Computed values

Formula  Symmetry  System  Theory  Remark  Result  experiment
PdSeO3  P21/m  -  LDA  -  computed band gap 0.9 eV  PdSeO3 (P21/m): optical gap 2.71 eV (nanostructure, 2 layers, UV-vis absorption)
w-boron nitride  -  -  B3LYP  -  computed band gap 7.4 eV  BN (hexagonal, P63/mmc): band gap 5.9 eV (direct)
RhAsSe  P2_13  5 GPa  HSE  -  computed direct gap Eg,dir 2.045 eV  -
Ga3BP4  R3m  -  GFN1-xTB (tight binding)  without LO-TO splitting  ω_max(Γ) 647 cm^-1  -
ordered In0.25Ga0.75N  Amm2  +1% (001) biaxial strain  GFN1-xTB (tight binding)  -  total energy per atom referenced to zero strain 1.144 meV/atom; mean biaxial stress (tension positive) 1.282 GPa  -
SrPdAg4  P-6m2  -  SCAN+rVV10  -  average volume per atom 20 Å3/atom  -
MgCd2ZnSe4  P-42m  -  r²SCAN  -  lowest zone-center optical phonon frequency (negative if imaginary) 44.26 cm^-1; direction-averaged lattice contribution to the thermal conductivity at room temperature 6.728 W/m-K; lattice thermal conductivity κ⊥ (normal to c) at room temperature 7.103 W/m-K; c-axis component of the lattice thermal conductivity tensor at room temperature 5.979 W/m-K; mean κ_lat of the monoisotopic crystal at room temperature 6.912 W/m-K  -
Ba3CaFe2Se9  P3m1  -  rMS-RPBEl  not the ground state; doubtful: it includes the strain energy of another functional's geometry  enthalpy of formation -1.0 eV per atom  -
SrSnSe2  Cm  -  HSE  -  lattice parameter a 6.221 Å; lattice parameter b 6.165 Å; lattice constant c 6.229 Å; density ρ 5.064 g/cm3; average distance from each atom to its closest neighbor 2.864 Å; lattice parameter β (conventional cell) 90.13 degrees  -
Sr2Ir2InSi  P4mm  -  r²SCAN  -  average volume per atom 24 Å3/atom  -
Nb4PdAg  Cmmm  -  r²SCAN  -  lowest zone-center optical phonon frequency (negative if imaginary) 80.54 cm^-1  -
BaSnSeTe  Pmm2  -  HSE  -  enthalpy of formation -1.2 eV per atom  -
BaCaLa2Cu  P4/mmm  -  PET-OMAD-S (machine-learned potential)  -  stiffness matrix element C44 8.25 GPa; ν (Hill average) 0.199; polycrystalline longitudinal sound velocity 3.162 km s⁻¹; isotropic aggregate VS 1.938 km s⁻¹; elastic Debye temperature θD 191.0 K  -
Hg4S2SeTe  P3m1  -  GGA-PBEsol  -  average volume per atom 28 Å3/atom  -
AuAg2  C2/m  -2.25% biaxial strain in the (001) plane, other dimensions held  EAM (force field)  -  total energy per atom referenced to zero strain 14.81 meV/atom; mean biaxial stress (tension positive) -6.721 GPa  -
Cs2SnH6  Fm-3m  -  r²SCAN  -  directionally averaged hole effective mass (harmonic mean) 1.467 m0  -